When CaCo3ZnAl (P2/m) is calculated with PET-OMat-S (machine-learned potential), the lowest optical phonon at the zone centre (negative if imaginary) is 125.9 cm⁻¹.
We ran r²SCAN on hafnon (HfSiO₄) ((110) biaxial strain, ε = -1%) and found that its volume is 10.7 Å³ per atom. In the lab, unstrained HfSiO4 (I41/amd) shows a volume of 10.73 Å³/atom (diffraction).
When BiBaCs (P4/nmm, No. 129) is calculated with PET-OMAD-S (machine-learned potential), the highest zone-centre vibration of the computed cell is 105.1 cm⁻¹.
We ran WC on Ga3AlPBi2As (Pmm2) (remark: doubtful: it includes the strain energy of another functional's geometry) and found that its energy of mixing from Ga3AlPAs3 and Ga3AlPBi3 in the Pmm2 structure is 49.49 meV/atom.